Calculated properties

We ran TM on orthorhombic Ta6NbMo in #65 and found that its density of states within about 0.4 eV of the Fermi level is 1.252 states/eV per atom.

When Y substituting for Ca in BaCa in R-3m (1 in 16) is calculated with vdW-DF2, the density of states within about 0.4 eV of the Fermi level is 1.598 states/eV per atom.

We ran PBEsol on monoclinic NbMo2Pt4Al4 in #8 (remark: doubtful: the average over energy may be far from the value at the Fermi level itself, and can even change the other way) and found that its density of states within about 0.4 eV of the Fermi level is 0.599 states/eV per atom.

We ran r2SCAN on a neutral Co-on-Cu antisite in tetragonal CoNi2Cu in #123 (32 atoms per supercell) and found that its density of states within about 0.4 eV of the Fermi level is 0.794 states/eV per atom, its spin polarisation near the Fermi level is -63.79 %, its net spin moment of the cell is 26.93 μB and its largest spin moment on one atom is 2.037 μB.

When MoIrO6 in P4/mnc is calculated with r2SCAN, the density of states within about 0.4 eV of the Fermi level is 0.425 states/eV per atom.

When orthorhombic Pt2PdAl in #69 is calculated with r2SCAN+SOC, the density of states within about 0.4 eV of the Fermi level is 0.541 states/eV per atom.

Experimentally, CoNi3 (alloy, Fm-3m) has an ordered moment of 1.9 μB (for Co, neutron diffuse scattering). We ran r2SCAN on rhombohedral CoNi3 in #166 and found that its density of states within about 0.4 eV of the Fermi level is 1.022 states/eV per atom, its spin polarisation near the Fermi level is -72.97 % and its largest spin moment on one atom is 1.944 μB.

We ran HSE06 on ZrMoCN in P3 and found that its density of states within about 0.4 eV of the Fermi level is 0.348 states/eV per atom.

We ran PBEsol on a Fe atom occupying an Al lattice site in rhombohedral LaPtNiAl in #160 (1 in every 8 substituted) and found that its density of states within about 0.4 eV of the Fermi level is 0.607 states/eV per atom, its spin polarisation near the Fermi level is -11.06 % and its largest spin moment on one atom is 2.603 μB.

We ran PBEsol+SOC on tetragonal Fe2Pt5Ni7 in #123 and found that its density of states within about 0.4 eV of the Fermi level is 1.382 states/eV per atom, its largest spin moment on one atom is 2.799 μB and its largest orbital moment on one atom, in size is 0.069 μB.

When a neutral Sn vacancy (site 1 of 2) in tetragonal Pd12AuSn3 in #123 (32 atoms per supercell) is calculated with r2SCAN+SOC, the density of states within about 0.4 eV of the Fermi level is 0.794 states/eV per atom.

We ran r2SCAN on neutral H at an interstitial site in tetragonal SrY3Zn4 in #123 (32 atoms per supercell) and found that its density of states within about 0.4 eV of the Fermi level is 0.671 states/eV per atom.

We ran r2SCAN on Zr5Te3S in Cm and found that its density of states within about 0.4 eV of the Fermi level is 0.616 states/eV per atom and its energy of mixing from Zr5Te4 and Zr5S4 in the I4/m structure is 13.43 meV/atom.

When tetragonal NbRh2Pd in #123 is calculated with PBEsol, the density of states within about 0.4 eV of the Fermi level is 0.635 states/eV per atom.

Measurements on Ni3Fe (Pm-3m) find an ordered moment of 3 μB (for Fe, ordered alloy, approximate value, neutron scattering). When L12 Ni3Fe in #221 is calculated with r2SCAN+rVV10, the density of states within about 0.4 eV of the Fermi level is 0.606 states/eV per atom, the spin polarisation near the Fermi level is -56.67 % and the largest spin moment on one atom is 3.187 μB.

When a Zr atom occupying a Hf lattice site (site 2 of 2) in rhombohedral HfAs in #160 (1 in every 14 substituted) is calculated with r2SCAN+SOC, the density of states within about 0.4 eV of the Fermi level is 0.258 states/eV per atom.